Task: estimate the PET-MAD-S 1.6 (machine-learned potential) result for wurtzite H4NF.
Answer: shear modulus (Hill average) 5.19 GPa, Young's modulus (Hill average) 14.77 GPa, elastic constant C11 41.02 GPa, elastic constant C12 30.59 GPa, elastic constant C13 26.81 GPa and elastic constant C33 38.82 GPa

Task: estimate the PET-OMat-S (machine-learned potential) result for Ti2TaVSi4 (Pmm2).
Answer: shear modulus (Hill average) 40.02 GPa, Young's modulus (Hill average) 108.9 GPa, Poisson's ratio (Hill average) 0.360, longitudinal speed of sound in a polycrystal 5.439 km/s, transverse speed of sound in a polycrystal 2.543 km/s and elastic Debye temperature 347.5 K

Q: What does DFT (r2SCAN) give for h-WO3 (P6/mmm)?
A: The shear modulus (Hill average) is 121.9 GPa, the Young's modulus (Hill average) is 302.7 GPa, the elastic constant C11 is 405.7 GPa, the elastic constant C12 is 97.44 GPa, the elastic constant C13 is 38.59 GPa and the elastic constant C33 is 610.7 GPa.

Q: What does DFT (PBE) give for GaBNP (P3m1) (under 5 GPa pressure)?
A: The shear modulus (Hill average) is 120.6 GPa, the Young's modulus (Hill average) is 294.5 GPa, the elastic constant C11 is 363.0 GPa, the elastic constant C12 is 87.24 GPa and the elastic constant C13 is 56.82 GPa.

Q: What does PET-OMat-S (machine-learned potential) give for Mg6Zn2PN (P4/mmm)?
A: The shear modulus (Hill average) is 24.80 GPa, the Young's modulus (Hill average) is 63.86 GPa, the elastic constant C11 is 101.0 GPa, the elastic constant C12 is 23.64 GPa, the elastic constant C13 is 23.53 GPa and the elastic constant C33 is 107.2 GPa.

Q: What does MACE-MPA-0 (machine-learned potential) give for Mg4CuO5 (I4/m)?
A: The shear modulus (Hill average) is 80.06 GPa, the Young's modulus (Hill average) is 205.1 GPa, the elastic constant C11 is 241.7 GPa, the elastic constant C12 is 113.6 GPa, the elastic constant C13 is 111.3 GPa and the elastic constant C33 is 248.2 GPa.

Task: estimate the MACE-MPA-0 (machine-learned potential) result for HfOS (P213).
Answer: shear modulus (Hill average) 60.11 GPa, Young's modulus (Hill average) 157.1 GPa, elastic constant C11 218.8 GPa, elastic constant C12 94.16 GPa, elastic constant C44 58.68 GPa and Poisson's ratio (Hill average) 0.307

Q: What does DFT (r2SCAN) give for AgSbS2 (R3m)?
A: The shear modulus (Hill average) is 10.31 GPa, the Young's modulus (Hill average) is 29.30 GPa, the elastic constant C11 is 82.48 GPa, the elastic constant C12 is 39.21 GPa and the elastic constant C13 is 49.91 GPa.

Q: What does SevenNet-l3i5 (machine-learned potential) give for BaPbZr2O6 (Pmm2)?
A: The shear modulus (Hill average) is 62.06 GPa, the Young's modulus (Hill average) is 159.7 GPa, the Poisson's ratio (Hill average) is 0.287, the longitudinal speed of sound in a polycrystal is 5.554 km/s, the transverse speed of sound in a polycrystal is 3.036 km/s and the elastic Debye temperature is 405.5 K.

Q: What does GFN1-xTB (tight binding) give for B5NP4 (R3m)?
A: The shear modulus (Hill average) is 129.3 GPa, the Young's modulus (Hill average) is 314.5 GPa, the elastic constant C11 is 344.7 GPa, the elastic constant C12 is 116.2 GPa, the elastic constant C13 is 77.21 GPa and the elastic constant C33 is 435.5 GPa.

Task: estimate the MACE-MPA-0 (machine-learned potential) result for Cu2In2SnSb (P-4m2).
Answer: shear modulus (Hill average) 13.03 GPa, Young's modulus (Hill average) 36.21 GPa, elastic constant C11 71.80 GPa, elastic constant C12 55.11 GPa, elastic constant C13 40.67 GPa and elastic constant C33 76.77 GPa

Task: estimate the DFT (PBEsol) result for PbSnO3 (Pm-3m) (on the lattice of BaSnO3).
Answer: shear modulus (Hill average) 74.51 GPa, Young's modulus (Hill average) 184.7 GPa, elastic constant C11 216.8 GPa, elastic constant C12 68.51 GPa and elastic constant C44 74.74 GPa

Task: estimate the DFT-LDA result for β-GeTe.
Answer: shear modulus (Hill average) 48.40 GPa, Young's modulus (Hill average) 114.6 GPa, elastic constant C11 186.0 GPa, elastic constant C12 -2.38 GPa, elastic constant C44 29.93 GPa and Poisson's ratio (Hill average) 0.184
Experimentally, GeTe (R3m) has a shear modulus of 23.4 GPa (ultrasonic pulse-echo time of flight). Experimentally, GeTe (rhombohedral, R3m) has a Young's modulus of 58.5 GPa (ceramic, 300 K, derived from ultrasonic sound velocities) and a Poisson's ratio of 0.25 (ceramic, 300 K, derived from ultrasonic sound velocities).

Task: estimate the PBE+D3 result for wurtzite CdSe (P63mc).
Answer: shear modulus (Hill average) 11.51 GPa, Young's modulus (Hill average) 32.12 GPa, elastic constant C11 67.30 GPa, elastic constant C12 46.44 GPa and elastic constant C13 38.93 GPa
In experiments on it, the shear modulus is 15.3 GPa, the Young's modulus is 42.17 GPa (polycrystal, 295 K, from pulse-echo speeds of sound), the C11 is 70.46 GPa (hexagonal, single crystal, 298 K), the C12 is 46.09 GPa (single crystal, 298 K) and the C13 is 39.3 GPa (hexagonal, single crystal, constant electric field).

Q: What does SevenNet-l3i5 (machine-learned potential) give for L12 TiZn3 (Pm-3m)?
A: The shear modulus (Hill average) is 36.35 GPa, the Young's modulus (Hill average) is 97.35 GPa, the elastic constant C11 is 132.3 GPa, the elastic constant C12 is 84.92 GPa, the elastic constant C44 is 48.41 GPa and the Poisson's ratio (Hill average) is 0.339.

Q: What does PET-OMat-S (machine-learned potential) give for InAl2P2As (I-4m2) (with the lattice vectors of InGa2P2As)?
A: The shear modulus (Hill average) is 38.38 GPa, the Young's modulus (Hill average) is 96.70 GPa, the elastic constant C11 is 126.5 GPa, the elastic constant C12 is 26.19 GPa, the elastic constant C13 is 49.30 GPa and the elastic constant C33 is 101.2 GPa.

Task: estimate the GFN1-xTB (tight binding) result for ordered WS1.5Se0.5 (P3m1).
Answer: shear modulus (Hill average) 38.48 GPa, Young's modulus (Hill average) 95.55 GPa, elastic constant C11 200.2 GPa, elastic constant C12 34.10 GPa and elastic constant C13 13.95 GPa

Task: estimate the PET-OMAD-S+D3(BJ) (machine-learned potential) result for ordered Sb2S1.5Se1.5 (P2/m).
Answer: shear modulus (Hill average) 16.84 GPa and Young's modulus (Hill average) 44.92 GPa

Q: What does SevenNet-0+D3(BJ) (machine-learned potential) give for LaScBi2O6 (R3) (remark: doubtful: the cell is unstable against strain in DFT)?
A: The shear modulus (Hill average) is 21.99 GPa, the Young's modulus (Hill average) is 60.73 GPa, the elastic constant C11 is 141.1 GPa, the elastic constant C12 is 106.7 GPa, the elastic constant C13 is 57.73 GPa and the elastic constant C33 is 90.14 GPa.

Task: estimate the DFT-LDA result for sphalerite (ZnS).
Answer: shear modulus (Hill average) 35.38 GPa, Young's modulus (Hill average) 92.79 GPa, elastic constant C11 111.6 GPa, elastic constant C12 67.17 GPa and elastic constant C44 48.33 GPa
When it is measured, the shear modulus is 32.3 GPa (sphalerite, isotropic polycrystalline average), the Young's modulus is 74.5 GPa (Cleartran grade), the C11 is 98.1 GPa (zinc blende), the C12 is 65.3 GPa (zincblende, 300 K) and the C44 is 46.13 GPa (sphalerite, 298 K).

Q: What does SevenNet-0 (machine-learned potential) give for MnZnSb2O7 (C2) (remark: doubtful: the cell is unstable against strain in DFT)?
A: The shear modulus (Hill average) is 23.62 GPa, the Young's modulus (Hill average) is 63.54 GPa, the Poisson's ratio (Hill average) is 0.345, the longitudinal speed of sound in a polycrystal is 4.565 km/s, the transverse speed of sound in a polycrystal is 2.220 km/s and the elastic Debye temperature is 301.2 K.

Task: estimate the DFT-LDA result for rhombohedral graphite (C) (R-3m) (started as R-3m (form 1)).
Answer: shear modulus (Hill average) 123.8 GPa, Young's modulus (Hill average) 300.1 GPa, elastic constant C11 1138 GPa, elastic constant C12 224.7 GPa, elastic constant C13 -3.31 GPa and elastic constant C33 43.76 GPa
Experimentally, C (diamond, Fd-3m) has a shear modulus of 532.6 GPa (single crystal, GHz-ultrasonic interferometry) and a Young's modulus of 1000 GPa (298 K).

Q: What does MACE-MPA-0 (machine-learned potential) give for TiNiSi4 (P4/mmm)?
A: The shear modulus (Hill average) is 71.28 GPa, the Young's modulus (Hill average) is 181.9 GPa, the elastic constant C11 is 214.3 GPa, the elastic constant C12 is 75.09 GPa, the elastic constant C13 is 107.1 GPa and the elastic constant C33 is 212.2 GPa.

Task: estimate the MACE-MPA-0 (machine-learned potential) result for AlB2-type HfB2 (P6/mmm).
Answer: shear modulus (Hill average) 228.4 GPa, Young's modulus (Hill average) 521.2 GPa, elastic constant C11 546.5 GPa, elastic constant C12 75.49 GPa, elastic constant C13 129.5 GPa and elastic constant C33 421.2 GPa
In the lab, it shows a shear modulus of 223 GPa (ceramic) and a Young's modulus of 480 GPa (hexagonal).